First-principles data

BaFe2P2 [I4/mmm], at 10 GPa | r2SCAN | average volume per atom: 16.4 Å^3/atom; vs experiment: BaFe2P2 (I4/mmm) at ambient pressure: volume = 18.35 Å³/atom (diffraction)
PbGe [#119] | PBEsol | density of states within about 0.2 eV of the Fermi energy: 0.547 states/eV per atom | ⟨vF⟩: 11.27 10⁵ m/s
ordered Sn0.5Ge0.5 [#186] | PET-MAD-S 1.6 (machine-learned potential) | average volume per atom: 29.1 Å^3/atom
rock-salt ZrN [Fm-3m] | PET-OMat-S (machine-learned potential) | average volume per atom: 12.1 Å^3/atom; vs experiment: volume = 11.99 Å³/atom (diffraction)
AgCaGe [#189], biaxial ε∥ = +1.5%, (0001) plane | r2SCAN | εzz (z normal to the (0001) plane): -1.291 %
FeNi2 [I4/mmm], +0.8% biaxial strain in the (001) plane | SevenNet-0 (machine-learned potential) | average volume per atom: 10.8 Å^3/atom
H2SeO3 [P1] | vdW-DF-cx | harmonic average of the effective mass of holes over crystal directions: 2.901 m_0
rock salt GaN | r2SCAN (remark: without LO-TO splitting) | highest optical phonon frequency at Γ: 264 cm^-1; vs experiment: GaN (F-43m): highest zone-centre phonon = 552 cm⁻¹
Zn2RbAsS [#119] | PET-MAD-S 1.6 (machine-learned potential) (remark: without LO-TO splitting) | highest optical phonon frequency at Γ: 352 cm^-1
cubic perovskite ZrPbO3, initialized in Pm-3m symmetry | HSE06@PBE | calculated VBM–CBM gap: 3.50 eV
VOBr, nanosheet, strained -0.75% along both in-plane axes | HSE06 | highest spin magnetic moment among all atomic sites: 1.883 Bohr magnetons
ordered Ga0.75Al0.25Sb0.5As0.5 [#8] | AM05 | calculated VBM–CBM gap: 0.00 eV
Fe8Mo3Ti [#156], uniaxially strained by -1.5% along [0001] | LDA | a: 4.617 Å | cell parameter along the c axis: 7.341 Å | ρ_calc: 9.589 g/cm3 | mean nearest-neighbour distance: 2.379 Å | distance from molybdenum to the closest atom in its first coordination shell: 2.659 Å | distance from molybdenum to the furthest atom in its first coordination sphere: 2.843 Å
Ni3Pd3In2 [R3m], at 3 GPa | PBEsol | density of states within about 0.2 eV of the Fermi energy: 0.650 states/eV per atom
AlPS4 [#112], biaxial ε∥ = +1.6%, (001) plane | PBE+D3(BJ) | static relative permittivity: 6.4
InBN2 [#187] | rev-vdW-DF2 | ρ_calc: 4.406 g/cm3 | mean nearest-neighbour distance: 1.879 Å | a: 3.254 Å | cell parameter along the c axis: 6.315 Å | average nearest-neighbor distance at the 3-coordinate In site: 1.879 Å
Ge2SSe, sheet, +2% uniaxial strain in its plane, at right angles to a shortest lattice vector, other dimensions held | LDA | valence band maximum below the vacuum level: 4.59 eV
ordered InTe0.5S0.5 [#127] | PBEsol | ρ_calc: 5.869 g/cm3 | mean nearest-neighbour distance: 2.731 Å | a: 8.029 Å | cell parameter along the c axis: 6.834 Å
Si3Ge2Sn [#156], biaxial ε∥ = +0.5%, (0001) plane | PET-MAD-S 1.6 (machine-learned potential) (remark: without LO-TO splitting) | highest optical phonon frequency at Γ: 470 cm^-1
Ir2Si [P63/mmc], at 20 GPa | r2SCAN | average volume per atom: 12.9 Å^3/atom
BaNCSCl [P21/m], +3% uniaxial strain along [010], other dimensions held | HSE06@PBE | calculated VBM–CBM gap: 5.36 eV
WSe3 [#221] | AM05 | density of states within about 0.2 eV of the Fermi energy: 0.686 states/eV per atom | ⟨vF⟩: 5.920 10⁵ m/s | Hill-averaged shear modulus GH: 31.26 GPa | polycrystalline Young's modulus (Hill): 83.29 GPa | C11: 185.4 GPa | C12: 31.46 GPa
hexagonal-diamond Ge [#194], biaxial ε∥ = +1.2%, (10-10) plane | Tersoff (force field) | strain energy: 3.438 meV atom⁻¹ | mean biaxial stress (tension positive): 2.004 GPa
CoLaP3 [#12] | MACE-MPA-0 (machine-learned potential) | formation enthalpy: -0.52 eV/atom